Calculated properties

formula; symmetry; system; theory; remark; result; expt.
C8H32B6CrO2; P2_1/c, no. 14; at 6 gigapascals; HSE06; "not the ground state; doubtful: the run may have ended in a false, metastable or unconverged electronic or spin state"; mean electron mass 7.88 m_e; -
Ge4H6Cl10Si4; P-1, no. 2; -; LDA; doubtful; mean electron mass 1.81 m_e; -
BaSr2Ti3O9; P-3m1, no. 164; +2.4% uniaxial deformation along [11-20]; r2SCAN; -; "energy relative to the unstrained cell 6.158 meV/atom; uniaxial stress, positive in tension 6.897 GPa"; -
orthorhombic perovskite MgGeO3; -; -; LDA; -; calculated smallest direct gap 3.150 eV; MgGeO3 (Pbca): optical gap = 5.68 eV (polycrystal, 295 K, diffuse reflectance)